At the PBEsol level, zircon-type LuCrO4 (ISPIN = 1) shows a volume of 12.5 Å³ per atom. When LuCrO4 (I41/amd) is measured, the volume is 12.76 Å³/atom (diffraction).
At the r2SCAN level, HfTaMo2Ge2 [P4mm] shows a volume of 16.7 Å³ per atom.
According to PET-OMat-S (machine-learned potential), Mn3Co2Ni7 [Pmmm, no. 47] (-2.25% axial strain in the [100] direction) has a volume of 11.2 Å³ per atom.
According to r2SCAN, HgIn2PbI3Cl [P1] (Cm order with 37% unlike pairs) has a volume of 37.8 Å³ per atom.
At the r2SCAN level, UOsGa5 [P4/mmm, no. 123] shows a volume of 18.2 Å³ per atom.
At the HSE06+D3 level, hafnium trisulfide [Cmcm, no. 63] (+1% isotropic strain within the (010) plane) shows a volume of 21.3 Å³ per atom.
According to HSE06, Li2MgI4 [P-1, no. 2] has a volume of 30.6 Å³ per atom.
At the rev-vdW-DF2 level, ethanedinitrile [Pbca, no. 61] (-1% isotropic strain within the (001) plane) shows a volume of 16.2 Å³ per atom.
According to HSE06, CuPTe3 [Cmc21] has a volume of 26.6 Å³ per atom.
At the PBEsol level, Ge6Se5Te [C2/m, no. 12] (under 1 GPa pressure) shows a volume of 21.8 Å³ per atom.
According to SCAN, cubic CsPbCl3 [Pm-3m] has a volume of 36.0 Å³ per atom. In experiments on it, the volume is 35.22 Å³/atom (diffraction).
According to optB88-vdW, K2SrTa2O7 [I4/mmm, no. 139] has a volume of 14.5 Å³ per atom. In experiments on it, the volume is 14.42 Å³/atom (diffraction).